Within PBEsol, monoclinic RuCoNi2B4 in Pm, monoclinic is found to have a volume per atom of 8.3 Å³ per atom.
trigonal Cd2SnSe2Te in P3m1, trigonal (pressurized to 1.5 GPa) was studied in PBEsol, where its volume per atom equals 24.8 Å³ per atom.
Within PET-MAD-S 1.6 (machine-learned potential), trigonal Pb2SSe in P3m1, trigonal is found to have a volume per atom of 34.5 Å³ per atom.
Within PBEsol, monoclinic Mg5Cd2O7 in C2/m, monoclinic (biaxial ε∥ = -2%, (001) plane) is found to have a volume per atom of 10.3 Å³ per atom.
Within LAK, InGa2BN4 in Pm is found to have a volume per atom of 11.3 Å³ per atom.
Within PBE, cubic Zn4Se3O in P-43m, cubic is found to have a volume per atom of 20.3 Å³ per atom.
L12 AgAu3 in Pm-3m, cubic was studied in r²SCAN, where its volume per atom equals 17.4 Å³ per atom.
Within PET-OMAD-S (machine-learned potential), tetragonal SnPbTe2 in P4/nmm, tetragonal is found to have a volume per atom of 32.3 Å³ per atom.
gray antimony (Sb) was studied in PBEsol, where its volume per atom equals 29.8 Å³ per atom. As measured, Sb (R-3m) has a volume of 29.96 Å³/atom (4 K, diffraction).
Within SevenNet-l3i5 (machine-learned potential), hexagonal Tl2S in P63/mmc, hexagonal is found to have a volume per atom of 28.1 Å³ per atom. In the lab, Tl2S (R3) shows a volume of 28.91 Å³/atom (diffraction).
CuPt-ordered Ga2AsSb in R3m, rhombohedral was studied in revPBE+D3(BJ), where its volume per atom equals 25.5 Å³ per atom.
Cd3MgZn2O6 in P31m (-0.5% uniaxial strain along [11-20]) was studied in MACE-MPA-0 (machine-learned potential), where its volume per atom equals 14.5 Å³ per atom.
Within PBEsol, rhombohedral In3AlP4 in R3m, rhombohedral (biaxial ε∥ = -1%, (0001) plane) is found to have a volume per atom of 23.8 Å³ per atom.
triclinic In2Ga5As7 in P1, triclinic (biaxial ε∥ = -1.2%, (100) plane) was studied in r²SCAN, where its volume per atom equals 23.9 Å³ per atom.
Within PBEsol, trigonal InAl2As3 in P3m1, trigonal is found to have a volume per atom of 24.6 Å³ per atom.
Within PBEsol, orthorhombic MnFe3Pt2Pd2 in Pmmm, orthorhombic (+2.4% strain applied along the [100] axis) is found to have a volume per atom of 13.5 Å³ per atom.